First-principles data

crystal; space group; system; method; V/N [Å³/atom]; lab value
palladium(II) selenide (PdSe); Fm-3m, no. 225; -; r2SCAN+rVV10; 17.9; PdSe (P42/mbc): volume 19.50 Å³/atom (153 K, diffraction)
WIr5; Amm2, no. 38; -2.4% biaxial strain in the (100) plane; PET-MAD-S 1.6 (machine-learned potential); 14.0; -
ReMoO6; P4/mmm, no. 123; -; SevenNet-l3i5 (machine-learned potential); 13.9; -
VFe5S8; Pm, no. 6; at 5 GPa; DFT-PBEsol; 14.0; -
SrPdIrAl5; Imm2, no. 44; -; DFT-PBEsol; 18.6; -
PbNbO3; Pm-3m; -; DFT-PBEsol; 13.2; -
In3AlN3As; P3m1, no. 156; -; PET-OMat-S (machine-learned potential); 17.2; -
UFe3B2; P6/mmm, no. 191; +4.5% biaxial strain in the (0001) plane; rSCAN; 11.1; unstrained UFe3B2 (P6/mmm): volume 11.04 Å³/atom (diffraction)